First-principles data

With r²SCAN+rVV10, we obtain for a F substitutional on O (site 2 of 3) in ditantalum pentoxide (Pmmn) (doped with 10% fluorine) (remark: doubtful) a total magnetic moment per cell of 0.183 Bohr magnetons and a largest single-site spin moment (m_max) of 0.100 Bohr magnetons. Calculations on NbAs2 (C2/m) with SevenNet-0 (machine-learned potential) yield an atomic volume of 18.5 Å³/atom. Measurements on it find a volume of 18.01 Å³/atom (295 K, diffraction).